Ru2Ta2C3 (C2/m); r2SCAN+rVV10; volume 11.7 Å³/atom
BaBiF$_{6}$ (C2/m), on the lattice of CaBiF6; rev-vdW-DF2; density of states within about 0.2 eV of the Fermi level 0.532 states/eV per atom
rock-salt lanthanum monosulfide; MACE-MPA-0 (machine-learned potential); volume 25.4 Å³/atom; vs experiment: volume = 25.08 Å³/atom (diffraction)
AuAgCl$_{6}$ (P312); PBEsol0 (remark: doubtful); calculated band gap 1.75 eV
Pt$_{2}$NiPdSe$_{8}$ (P-1); rVV10; lowest optical phonon at the zone centre (negative if imaginary) 78.26 cm⁻¹
Ti$_{2}$Co$_{2}$SiGe (Pmc2$_{1}$), Pmc21 order with 67% unlike pairs; PBEsol; volume 13.0 Å³/atom
C$_{4}$H$_{16}$Cl$_{6}$N$_{2}$Pt (Immm), -2.4% uniaxial strain along [100], other dimensions held; r2SCAN+D3(BJ) (remark: doubtful); mean electron mass 1.56 m_e
Ru$_{5}$Pt$_{2}$Ni (R-3m); PBEsol+DMFT; largest lasting moment of a d shell in the paramagnet 0.542 μB; largest instantaneous moment of a d shell 1.684 μB; mass enhancement of the quasiparticles 1.466
FeCo$_{4}$Ga$_{3}$ (R-3m), -1% biaxial strain in the (0001) plane; PBEsol; net moment 0.64 μB/atom
Zr$_{4}$VC$_{4}$ (I4/m); PET-OMat-S (machine-learned potential); bulk modulus 175 GPa
Rh$_{2}$Cu$_{4}$Al$_{9}$ (P-3m1); SevenNet-0 (machine-learned potential); lowest optical phonon at the zone centre (negative if imaginary) 42.64 cm⁻¹
C$_{10}$HgMn$_{2}$O$_{10}$ (P-1), +4.5% biaxial strain in the (010) plane, other dimensions held; GW (G0W0 from r2SCAN); calculated smallest direct gap 4.623 eV
V2NbGa2 (P4/mbm), -1.6% uniaxial strain along [110]; r2SCAN; lattice constant a 6.743 Å; lattice constant c 3.252 Å; density 7.507 g/cm³; mean distance to the nearest neighbour 2.493 Å; shortest distance from Nb to its first shell of neighbours 2.645 Å; longest distance from Nb to its first shell of neighbours 3.252 Å
WHfS4 (P-6m2); rev-vdW-DF2; density 6.881 g/cm³; mean distance to the nearest neighbour 2.484 Å; lattice constant a 3.336 Å; lattice constant c 12.28 Å; mean distance from the Hf site to its 6 nearest neighbours 2.514 Å
C$_{6}$H$_{8}$Br$_{4}$Hg$_{2}$N$_{2}$ (P-1), on the lattice of C6H8Cl4Hg2N2; DD-RSH-CAM; calculated band gap 4.83 eV
H4PbNCl3 (R3); PBEsol; volume 18.9 Å³/atom
Ti$_{5}$Mo (P-3m1); MS0; density of states within about 0.2 eV of the Fermi level 1.784 states/eV per atom
VMnPd6 (P4/mmm); PBEsol; density of states within about 0.2 eV of the Fermi level 0.622 states/eV per atom; spin polarisation near the Fermi level 29.26 %; shear modulus (Hill average) 86.93 GPa; Young's modulus (Hill average) 227.9 GPa; elastic constant C11 331.3 GPa; elastic constant C12 96.45 GPa
Mn$_{5}$Si$_{2}$Al (I4/mmm); PBEsol; bulk modulus 202 GPa
LiTiPt$_{2}$ (P4/mmm); PBEsol; density 13.13 g/cm³; lattice constant a 3.172 Å; lattice constant c 5.592 Å; mean distance from the Ti site to its 12 nearest neighbours 2.766 Å
SnSi$_{4}$CGe$_{4}$ (I-4m2); SevenNet-l3i5 (machine-learned potential); volume 20.6 Å³/atom
SnPbSi$_{4}$CGe$_{5}$ (R3), +2.4% biaxial strain in the (0001) plane; MGGAC; density of states within about 0.4 eV of the Fermi level 0.055 states/eV per atom
wurtzite indium arsenide, +2% uniaxial strain along [0001]; PBEsol; volume 28.4 Å³/atom; vs experiment: unstrained InAs (F-43m): volume = 27.79 Å³/atom (diffraction)
Sr$_{3}$Zn$_{4}$Si$_{2}$ (C2/m), +2.25% biaxial strain in the (001) plane; HSE06; calculated band gap 0.00 eV
Hf4Pt2In5 (P2/m), -2.25% biaxial strain in the (001) plane; PBEsol; volume 20.0 Å³/atom
Ag$_{3}$Cu$_{2}$NiSb$_{2}$ (R3m); SevenNet-l3i5 (machine-learned potential) (remark: without LO-TO splitting); top optical phonon 162 cm-1
PdNb$_{2}$S$_{6}$ (C2/m), at 0.5 GPa; r2SCAN+D3(BJ); longest distance from S to its first shell of neighbours 2.605 Å; change in volume -1.238 %
Hf$_{2}$Co$_{6}$C (Fm-3m), spins ferromagnetic; r2SCAN; net moment 0.22 μB/atom
MgPb4Se4Te (I4mm); HSE06; calculated smallest direct gap 0.885 eV
ReNb$_2$ZrS$_8$ (P3m1); vdW-DF3-opt2; energy of formation -1.09 eV/atom
Heusler TiCo$_{2}$Sn; LDA; net moment 0.42 μB/atom; vs experiment: saturation moment per atom = 0.5 μB (low temperature compared to Tc, SQUID magnetometry)
Li2SiTe3 (Imm2), on the lattice of Li2GeTe3; LDA (remark: doubtful: the gap is so narrow that the bands may be crossed or inverted); calculated band gap 0.11 eV